Calculated properties

cubic CsPbF3 (Pm-3m) (+1.5% biaxial strain in the (001) plane) was studied in DFT (LDA), where its mean atomic volume equals 21.8 Å³ per atom. In experiments on unstrained CsPbF3 (Pm-3m), the volume is 21.77 Å³/atom (diffraction).
Within DFT-PBEsol, SiTi3 (P42/n, No. 86) is found to have a density of electronic states g(E) within roughly 0.4 eV on either side of the Fermi level of 1.150 states/eV per atom.
Within DFT-PBEsol, hexagonal pentatantalum trisilicide (P63/mcm, No. 193) is found to have a density of electronic states g(E) within roughly 0.4 eV on either side of the Fermi level of 0.618 states/eV per atom.
Within rev-vdW-DF2, AlB2N3 (Amm2, No. 38) (at 1 gigapascals) is found to have a computed Eg of 3.08 eV.
Within MACE-MPA-0 (machine-learned potential), CMo2N3Ta2 (P3m1, No. 156) is found to have an incompressibility of 355 GPa.
Within DFT-PBE, an isolated sheet of CdCl2 (cadmium chloride) (ε_biax = -0.8% in plane) is found to have a lowest zone-center optical phonon frequency (negative if imaginary) of 118.5 cm⁻¹.
Within DFT-r2SCAN, Al2AsP (P3m1, No. 156) (under biaxial strain of -4.5% in the (11-20) plane) is found to have a lowest zone-center optical phonon frequency (negative if imaginary) of 45.12 cm⁻¹, a direction-averaged optical dielectric constant of 7.862 and a long-wavelength refractive index n∞ averaged over polarisation directions of 2.804.
S7TeW4 (P3m1, No. 156) (+1.5% uniaxial deformation along [11-20]) was studied in PBE+D3(BJ), where its mean transverse strain ε_trans equals -0.255 %.